First-principles data

When MgP4 (P21/c) is measured, the volume is 19.46 Å³/atom (diffraction).
Task: estimate the r²SCAN+rVV10 result for MgP4 (P21/c).
Answer: cell volume per atom 19.5 Å³ per atom

Q: What does r²SCAN+rVV10 give for GaSc2Te (P6_3/mmc, No. 194)?
A: The mass density is 5.07 g/cm3, the energy above the lowest-energy combination of other phases is 183 meV/atom, the cohesive energy per atom is 4.35 eV atom⁻¹ and the electronic DOS g(EF) is 0.52 per eV per atom.

In experiments on Li2TeS3 (P21/c), the optical gap is 1.95 eV (at an unstated temperature, from the optical absorption spectrum).
Task: estimate the HSE06 result for Li2TeS3 (P2_1/c, No. 14).
Answer: calculated bandgap energy 1.62 eV

Task: estimate the r2SCAN result for Cr2Rh4C (P-3m1).
Answer: compression modulus 250 GPa

Task: estimate the r2SCAN result for In2SeS2 (I41md).
Answer: cell volume per atom 31.3 Å³ per atom

In the lab, In2Te (phase not stated) shows a density of 6.47 g/cm³.
Task: estimate the r2SCAN result for In2Te (P-3m1, No. 164).
Answer: mass density 6.35 g/cm3, energy above the lowest-energy combination of other phases 39 meV/atom, cohesive energy per atom 2.64 eV atom⁻¹ and electronic DOS g(EF) 0.29 per eV per atom

As measured, SiC (alpha, P63mc) has a shear modulus of 178 GPa (ceramic, 298 K, sintered, >98 wt% SiC, bulk density 3.14-3.18 g/cm3). As measured, SiC (phase not stated) has a Young's modulus of 450 GPa (bulk form).
Q: What does r²SCAN+rVV10 give for wurtzite SiC?
A: The modulus of rigidity is 201 GPa and the Young's modulus is 467 GPa.

Q: What does r²SCAN+U give for the neutral V_Mo defect in MoYO3 (Pnma, No. 62)?
A: The vacancy-induced change in total magnetic moment is 0.00 μB.